DFT results

Zr3Si3N8 (space group R-3m) by DFT-PBEsol -> formation enthalpy -1.1 eV atom⁻¹
W$_{2}$MoO$_{9}$ (space group Cmmm, #65), +1% biaxial strain parallel to (010) by PET-MAD-S 1.6 (machine-learned potential) -> V/N 15 Å³ per atom
SnO2 (space group Fd-3m) by PET-OMat-S (machine-learned potential) -> V/N 29 Å³ per atom [expt.: SnO2 (P42/mnm): volume 11.92 Å³/atom (diffraction)]
cubic rubidium sulfide by B3PW91 -> calculated bandgap energy 3.5 eV
ReNbS$_{2}$Te$_{2}$, sheet, ε$_{biax}$ = +1.2% in plane by hybrid DFT (HSE06) (remark: doubtful) -> EA 3.5 eV
MnCl3, sheet, on the lattice of TiCl3 by DFT-PBE -> largest local magnetic moment (spin contribution) 3.707 Bohr magnetons
Si$_{6}$Ge$_{3}$CSn$_{2}$ (space group P1, #1) by DFT (r2SCAN) -> calculated bandgap energy 0.0 eV
Mg$_{2}$Hg$_{4}$S$_{3}$Te$_{3}$ (space group P3m1, #156) by PET-OMat-S (machine-learned potential) -> bulk modulus B 39 GPa
CoNi$_{2}$Si$_{6}$ (space group Immm, #71) by DFT (LDA) -> a-axis lattice constant 3.760 angstrom, lattice parameter b 5.322 angstrom, cell length c 11.26 angstrom, calculated density 5.084 g cm⁻³, average nearest-neighbour interatomic distance 2.290 angstrom, shortest Ni–neighbor distance in the first coordination shell 2.306 angstrom
InAlO$_{3}$ (space group C2/m, #12), external pressure of 6 GPa by DFT-PBE (remark: doubtful) -> orientationally averaged effective hole mass (harmonic average) 4.103 m0
InGaPSb (space group Pmm2, #25), -2.4% biaxial strain parallel to (100) by SevenNet-l3i5+D3(BJ) (machine-learned potential) -> strain energy 9.110 meV/atom, average in-plane stress (tensile positive) -2.288 GPa
KLiTaNbO6 (space group R3) by SevenNet-0 (machine-learned potential) -> formation enthalpy -2.6 eV atom⁻¹
Hf6NbC4N3 (space group R3m), +2% biaxial strain in the (11-20) plane, other dimensions held by PET-OMAD-S (machine-learned potential) -> strain energy 16.61 meV/atom, average in-plane stress (tensile positive) 10.87 GPa
Sc$_{2}$MgCdIn$_{2}$O$_{8}$ (space group Pm, #6) by MACE-MPA-0 (machine-learned potential) -> G$_{VRH}$ 39.26 GPa, VRH-averaged elastic modulus E 106.0 GPa, ν (Hill average) 0.350, aggregate compressional wave velocity V$_{P}$ 5.809 km/s, shear sound speed (polycrystalline) 2.793 km/s, Θ$_{D}$ (elastic) 390.1 K
TaHfC2 (space group P4/mmm) by DFT-PBEsol -> formation enthalpy -0.9 eV atom⁻¹
TiTaNbN$_{3}$ (space group Pmm2, #25), [001] axis strained uniaxially by +2% by PET-MAD-S 1.6 (machine-learned potential) -> strain energy 6.423 meV/atom, longitudinal stress in uniaxial tension (+) or compression (−) 9.781 GPa
TiNbN$_{2}$ (space group P4/mmm, #123) by rSCAN -> DOS near E$_{F}$ (about ±0.2 eV) 0.472 states/eV per atom
lead fluoride (PbF$_{2}$) (space group Fm$\bar{3}$m, #225), under biaxial strain of +3% in the (111) plane, other dimensions fixed by GW (G0W0 from PBE) -> calculated E$_{g}$ (direct) 6.513 eV [expt.: unstrained PbF2 (CaF2 type, Fm-3m): band gap 5.0 eV (approximate)]
BaSrTi2O6 (space group Fm-3m), +0.5% biaxial strain in the (110) plane by PET-OMat-S+D3(BJ) (machine-learned potential) -> strain energy 0.708 meV/atom, average in-plane stress (tensile positive) 1.793 GPa
Fe7Co5Ni2 (space group Cmmm) by PET-OMat-S (machine-learned potential) -> lowest optical phonon frequency at Γ (imaginary shown as negative) -82.94 cm⁻¹
TiAsCl (space group P3m1), +1% biaxial strain in the (0001) plane by optB88-vdW -> lowest optical phonon frequency at Γ (imaginary shown as negative) 121.1 cm⁻¹
MgCdSSe (space group Pmm2) by TPSS -> calculated E$_{g}$ (direct) 1.759 eV
HfGeN$_{2}$ (space group P4/mmm, #123) by revPBE (remark: doubtful: it includes the strain energy of another functional's geometry) -> formation enthalpy -0.3 eV atom⁻¹
La2ScFeO6 (space group R-3) by PBE+U -> largest local magnetic moment (spin contribution) 3.990 Bohr magnetons